Computed values

Within HSE06 hybrid DFT, Cu2MgGeSe4 (I-42m) (uniaxial [001] strain of +1.5%) is found to have a volume of 22.9 Å³ per atom.
MgCdAs4 (F222) was studied in PET-OMAD-S (machine-learned potential), where its volume equals 24.2 Å³ per atom.
Within HSE06 hybrid DFT, InMn (Pm-3m) (remark: not the ground state) is found to have a volume of 20.6 Å³ per atom.
SnAgAu2 (P4/mmm) was studied in OFR2, where its volume equals 18.9 Å³ per atom.
Within HSE03, NiCo7Ti4 (P2/m) (at p = 20 GPa) is found to have a volume of 10.9 Å³ per atom.
RuPSe (P21/c) (at 9 GPa) was studied in DFT (PBEsol), where its volume equals 15.3 Å³ per atom.
Within optPBE-vdW, Cu2CdSnSSe3 (Cm) is found to have a volume of 24.9 Å³ per atom.
Zn3PbTe2Se2 (Cmm2) was studied in DFT (PBEsol), where its volume equals 27.3 Å³ per atom.
Within r2SCAN meta-GGA, BiIn2SbS6 (Pmn21) ((100)-plane biaxial strain: +0.75%) is found to have a volume of 24.9 Å³ per atom.
Ge4SSeTe2 (R3m) was studied in HSE03, where its volume equals 24.7 Å³ per atom.
Measurements on VO2 (P42/mnm) find a volume of 9.77 Å³/atom (diffraction). Within r2SCAN meta-GGA, rutile vanadium dioxide (P42/mnm) is found to have a volume of 9.7 Å³ per atom.
Within DFT (PBEsol), Zn2BeTe3 (P3m1) is found to have a volume of 26.0 Å³ per atom.